Within r2SCAN+rVV10, cadmium telluromolybdate in P-42_1m, no. 113 is found to have an enthalpy of formation of -1.68 eV/atom. Within r2SCAN+rVV10, Cu3KTe2 in C2/m, no. 12 is found to have an average volume per atom of 22.9 Å³ per atom. When it is measured, the volume is 23.66 Å³/atom (diffraction). Within r2SCAN, Ni3LaSi2 in P6/mmm, no. 191 is found to have an average volume per atom of 14.8 Å³ per atom. Ni3Sr2Sb2O12 in P312, no. 149 was studied in r2SCAN (remark: the magnetic order is undecided), where its net spin moment equals 0.00 μB per atom. Within r2SCAN+U, FeCuF6 in P2_1/c, no. 14 is found to have an average volume per atom of 11.8 Å³ per atom. Within PBE, Al3GaO6 in R3, no. 146 is found to have a calculated Eg of 4.56 eV. As measured, Al3GaO6 (alloy, R-3c) has a band gap of 7.88 eV (film, XPS energy-loss onset). Within r2SCAN, CoW2B2 in P4/mbm, no. 127 is found to have a modulus of rigidity of 171.3 GPa and a modulus of elasticity of 442 GPa. Within r2SCAN, InKTe2 in I4/mcm, no. 140 is found to have a density of 4.82 g/cm3, an energy relative to competing phases of -80 meV atom⁻¹ and a cohesive energy Ec of 2.84 eV/atom. Within r2SCAN, RbLaSiC4N8 in I-4, no. 82 is found to have an enthalpy of formation of -0.61 eV/atom. Within HSE06, Bi2Ca2TeCl5 in R-3m, no. 166 is found to have a calculated Eg of 0.53 eV. InPt2Mg2 in P-3m1, no. 164 was studied in r2SCAN, where its average volume per atom equals 19.1 Å³ per atom. Ni4Mn3Mg in Im-3m, no. 229 was studied in r2SCAN, where its net spin moment equals 1.82 μB per atom.